Within DFT-PBEsol, LuYAl2O6 (space group Imm2) is found to have a hole effective mass (harmonic mean over directions) of 1.025 mₑ, an arithmetic mean of the Voigt and Reuss shear moduli of 102.3 GPa, a VRH Young's modulus of 262.2 GPa, a Poisson's ratio (Hill) of 0.281 and a polycrystalline longitudinal elastic wave velocity vl of 6.995 km s⁻¹.

Within DFT-PBEsol, In4PbSiP4 (space group Amm2) is found to have a theoretical density of 5.821 g/cm³, a ⟨dNN⟩ of 2.512 Å, a length of lattice vector a of 10.79 Å, a b-axis lattice constant of 3.200 Å, a c lattice constant of 13.53 Å and an avg. 1NN shell distance (In site) of 2.722 Å.

AlB2N2P (space group Cm) was studied in DFT (LDA), where its average electron effective mass equals 0.42 mₑ.

Cu2CdZnO4 (space group Cm) was studied in DFT-PBE, where its average Cu-site bond length (4 nearest neighbors) equals 1.990 Å.

Within DFT-PBEsol, ordered Ga0.5Al0.5N (space group P3m1) (+1.5% biaxial strain parallel to (10-10), zero out-of-plane strain) is found to have a ⟨dNN⟩ of 1.930 Å, a d_min(N–first shell) of 1.919 Å and a longest N bond length in the first coordination shell of 1.988 Å.

Within DFT-PBE, InGaPSb (space group P2221) is found to have a theoretical density of 4.983 g/cm³, a ⟨dNN⟩ of 2.558 Å, a length of lattice vector a of 6.088 Å, a b-axis lattice constant of 6.103 Å, a c lattice constant of 6.051 Å and an average P-site bond length (4 nearest neighbors) of 2.547 Å.

Within TPSS, TiWCN (space group P3) (remark: doubtful: it includes the strain energy of another functional's geometry) is found to have a formation energy from the elements of -0.57 eV atom⁻¹.

Within MACE-MPA-0 (machine-learned potential), BaSc2Si2O8 (space group P-3c1) is found to have a lowest optical phonon frequency at Γ (imaginary shown as negative) of 35.20 1/cm.

TlPb (space group R-3m) was studied in DFT-PBEsol, where its stiffness matrix element C13 equals 28.74 GPa, its stiffness matrix element C33 equals 56.61 GPa, its stiffness matrix element C44 equals 5.92 GPa, its Poisson's ratio (Hill) equals 0.409, its polycrystalline longitudinal elastic wave velocity vl equals 2.042 km s⁻¹ and its shear sound speed (polycrystalline) equals 0.802 km s⁻¹.

Within DFT-PBEsol, TaSiC2 (space group P63mc) (+1.2% isotropic strain within the (0001) plane) is found to have a mean density of states in a window of roughly ±0.2 eV centred on EF of 0.338 states/eV per atom, a strain energy of 4.176 meV atom⁻¹ and a half-trace of the in-plane stress tensor (compression negative) of 4.900 GPa.

ordered In0.4Al0.6N (space group R-3m) (+1.2% isotropic strain within the (0001) plane) was studied in DFT (LDA), where its calculated energy band gap equals 1.68 eV.

Within DFT-PBE, Hf4Zr2C3N3 (space group Cm) is found to have a mean density of states in a window of roughly ±0.4 eV centred on EF of 0.234 states/eV per atom.

Within DFT-PBEsol, NiAgAl2 (space group R3m) (-1.5% isotropic strain within the (0001) plane) is found to have a V/N of 14.2 Å^3/atom.

MgCdZn2Te4 (space group Cm) (+0.75% isotropic strain within the (001) plane) was studied in HSE06@PBE, where its calculated energy band gap equals 1.98 eV.

Pt3PdFe3 (space group R3) (same cell size and shape as Co3PdFe3) was studied in DFT-PBEsol, where its net magnetic moment μ equals 1.21 Bohr magnetons per atom.

Within SevenNet-0 (machine-learned potential), HfWN2 (space group P-6m2) is found to have a formation energy from the elements of -0.89 eV atom⁻¹.

Measurements on unstrained W0.5Mo0.5Se2 (alloy, P63/mmc) find a smallest direct gap of 1.6 eV (80 K, reflectance). Within DFT-PBE, ordered W0.5Mo0.5Se2 (space group P-3m1) (+1.5% isotropic strain within the (0001) plane) is found to have a calculated lowest direct bandgap of 1.174 eV.

FeMn2Pt (space group Pmmm) was studied in DFT-PBE (remark: not the ground state; doubtful), where its mean density of states in a window of roughly ±0.2 eV centred on EF equals 0.997 states/eV per atom, its Fermi-surface average of vF equals 3.074 10⁵ m/s, its spin polarization ratio near the Fermi energy equals 41.52 % and its largest local spin magnetic moment μ_spin equals 1.389 μB.

Within PET-OMAD-S (machine-learned potential), Y2ScGaN4 (space group P4mm) is found to have a formation energy from the elements of -1.40 eV atom⁻¹.

Within rSCAN, BiScO3 (space group P3m1) is found to have an average electron effective mass of 0.35 mₑ.

Within DFT-PBE, tetragonal perovskite PbTiO3 (+1% isotropic strain within the (001) plane) is found to have a calculated energy band gap of 1.91 eV.

Measurements on Na (Im-3m) find a volume of 37.71 Å³/atom (5 K, diffraction). Within PET-OMAD-S (machine-learned potential), Na (space group Im-3m) is found to have a V/N of 36.2 Å^3/atom.

Within MACE-MPA-0 (machine-learned potential), Hf4CP3 (space group Pmmm) is found to have a K0 of 150 GPa.

Within DFT-PBEsol, ZnSiN2 (space group P3m1) (+2.25% isotropic strain within the (0001) plane) is found to have a strain energy of 12.54 meV atom⁻¹ and a half-trace of the in-plane stress tensor (compression negative) of 8.326 GPa.

Within DFT-HSE06, an isolated sheet of GeSSe is found to have a conduction band minimum below the vacuum level of 5.67 eV.

Cs2Ba2Cl3Br3 (space group Pmm2) was studied in HSE06@PBE, where its calculated energy band gap equals 5.32 eV.

Within PET-MAD-S 1.6 (machine-learned potential), LaAlRu (space group Imma) (+1.5% isotropic strain within the (001) plane) is found to have a strain energy of 4.406 meV atom⁻¹ and a half-trace of the in-plane stress tensor (compression negative) of 2.307 GPa.

Within DFT-r2SCAN, an isolated sheet of WO2 is found to have a conduction band minimum below the vacuum level of 5.12 eV.

Within DFT (LDA), HfPtS4 (space group P2/m) is found to have an average electron effective mass of 0.42 mₑ.

Within DFT (LDA), BaInP (space group I41md) (at 4.5 gigapascals) is found to have a V/N of 26.0 Å^3/atom.

La2AuPb3Si3 (space group Amm2) (at 1 gigapascals) was studied in DFT-PBEsol, where its mean density of states in a window of roughly ±0.2 eV centred on EF equals 0.575 states/eV per atom.

Within WC, MoVN2 (space group P4/mmm) (remark: doubtful) is found to have a spin polarization ratio near the Fermi energy of 13.71 % and a largest local spin magnetic moment μ_spin of 0.485 μB.